First-principles data

Q: What does DFT (PBE) give for MgZnSn4O10 in Amm2?
A: The heat of formation is -1.7 eV per atom.

Q: What does HSE06 hybrid DFT give for a 2D sheet of ordered Bi2S1.5Te1.5 (strained +0.8% along both in-plane axes)?
A: The calculated minimum direct energy gap is 1.247 eV.

Task: estimate the GFN1-xTB (tight binding) result for zinc-blende InAs in F-43m (-1.5% uniaxial strain along [111]).
Answer: energy difference ΔE with respect to the unstrained lattice 0.938 meV atom⁻¹ and uniaxial stress σ (positive in tension) -0.713 GPa

Task: estimate the MACE-MPA-0 (machine-learned potential) result for a 2D sheet of V2O2ClBr (strained +0.8% along both in-plane axes).
Answer: energy difference ΔE with respect to the unstrained lattice 1.235 meV atom⁻¹ and average in-plane stress (tensile positive) 1.102 N/m

Task: estimate the revTPSS result for Ti3Mo3Si5 in Cm (at 6 GPa).
Answer: volume 15 A^3/atom

Task: estimate the PET-OMAD-S (machine-learned potential) result for trigonal ZnCd3Se3Te in #156.
Answer: C44 13.43 GPa, ν_VRH 0.358, v_L (polycrystal) 3.554 km/s, isotropic aggregate V_S 1.671 km/s and elastic-constant Debye temperature T_D 184.2 K

Task: estimate the rev-vdW-DF2 result for orthorhombic Hf4CN3 in #65 (+1% (001) biaxial strain).
Answer: DOS within ~0.2 eV of E_F 0.271 states/eV per atom

Task: estimate the DFT (PBEsol) result for hexagonal ordered Si0.5Ge0.25Sn0.25 in #187 (+1.2% (0001) biaxial strain).
Answer: out-of-plane strain normal to (0001) -0.506 %

Task: estimate the GW (G₀W₀@PBE) result for wurtzite BP in #186.
Answer: calculated band-gap energy 1.7 eV
In experiments on BP (F-43m), the band gap is 2.1 eV.

Task: estimate the MACE-MPA-0 (machine-learned potential) result for Sr2ZrHfO6 in Amm2.
Answer: lowest zone-center optical phonon frequency (negative if imaginary) 18.71 cm^-1

Q: What does revPBE give for BiFeO3 in R3c (remark: not the ground state; doubtful: it includes the strain energy of another functional's geometry)?
A: The energy relative to the C2/m phase is -5.51 meV atom⁻¹.

Q: What does r2SCAN meta-GGA give for CsGeBrI2 in P4/mmm?
A: The heat of formation is -1.1 eV per atom.

Q: What does HSE06@PBE give for orthorhombic SnHfO4 in #65 (uniaxial strain ε = -0.5% along [010])?
A: The calculated minimum direct energy gap is 3.921 eV.

Q: What does DFT (PBEsol) give for trigonal AlInNSb in #156?
A: The volume is 21 A^3/atom.

Q: What does MACE-MPA-0 (machine-learned potential) give for rhombohedral AlGa2LuO6 in #146?
A: The C44 is 75.77 GPa, the ν_VRH is 0.315, the v_L (polycrystal) is 6.456 km/s, the isotropic aggregate V_S is 3.354 km/s and the elastic-constant Debye temperature T_D is 509.9 K.

Task: estimate the DFT (PBE) result for CaScBiTe2Se2 in P2/m.
Answer: calculated minimum direct energy gap 0.833 eV

Task: estimate the r2SCAN meta-GGA result for trigonal ordered Ga0.5Al0.5P in #156 (remark: without LO-TO splitting).
Answer: highest phonon wavenumber at q = 0 (without LO–TO splitting) 441 cm^-1

Task: estimate the SevenNet-0 (machine-learned potential) result for MoPtNi in Imm2 (-1% uniaxial strain along [001]).
Answer: volume 14 A^3/atom

Task: estimate the MACE-MPA-0+D3(BJ) (machine-learned potential) result for tetragonal La2ZnO4 in #139.
Answer: heat of formation -3.0 eV per atom

Task: estimate the DFT (PBEsol) result for TiRuO4 in P-421m (-0.5% biaxial strain in the (100) plane).
Answer: volume 10 A^3/atom

Q: What does DFT-LDA give for In2TeSe in R3m (remark: doubtful)?
A: The G_H is 14.24 GPa, the Young's modulus (Voigt–Reuss–Hill average) is 36.46 GPa, the C11 is 63.49 GPa, the C12 is 20.41 GPa, the C13 is 15.50 GPa and the C33 is 33.38 GPa.

Task: estimate the GW (G₀W₀@PBE) result for rock-salt RbCl in #225.
Answer: calculated band-gap energy 7.7 eV
Experimentally, RbCl (Fm-3m) has a band gap of 8.2 eV (NaCl type).

Task: estimate the MACE-MPA-0 (machine-learned potential) result for tetragonal Al2CuPtRu2 in #115.
Answer: heat of formation 0.2 eV per atom

Q: What does GLLB-SC give for monoclinic MoTiN2O2 in #12 (+1% biaxial (010) strain at constant perpendicular cell length)?
A: The calculated band-gap energy is 2.9 eV.

Q: What does DFT (PBEsol) give for monoclinic NiPd2CoGe4 in #6 (-1% (001) biaxial strain)?
A: The DOS within ~0.2 eV of E_F is 0.320 states/eV per atom, the energy difference ΔE with respect to the unstrained lattice is 2.124 meV atom⁻¹ and the average in-plane stress (σ_xx + σ_yy)/2 (tensile > 0) is -2.263 GPa.

Q: What does DFT (PBE) give for B2 RuTi in #221 (-0.8% (110) biaxial strain) (remark: without LO-TO splitting)?
A: The highest phonon wavenumber at q = 0 (without LO–TO splitting) is 226 cm^-1.

Q: What does optB88-vdW give for monoclinic SnTiSe4 in #10 (-1% (100) biaxial strain)?
A: The DOS within ~0.2 eV of E_F is 0.302 states/eV per atom.

Task: estimate the r2SCAN meta-GGA result for monoclinic WRuTiN3 in #6.
Answer: DOS within ~0.4 eV of E_F 0.391 states/eV per atom

Q: What does PET-OMat-S (machine-learned potential) give for tetragonal AlCuMn6C2 in #123?
A: The volume is 11 A^3/atom.

Q: What does r2SCAN meta-GGA give for ThRu2Ge2 in I4/mmm (-0.8% uniaxial strain along [110])?
A: The volume is 18 A^3/atom.

Q: What does DFT (PBEsol) give for orthorhombic ordered Mn3Ga0.5Al0.5 in #65?
A: The magnetization M is 0.4 μB per atom.

Q: What does r2SCAN meta-GGA give for tetragonal Rh2ThSi2 in #139 (remark: without LO-TO splitting)?
A: The highest phonon wavenumber at q = 0 (without LO–TO splitting) is 398 cm^-1.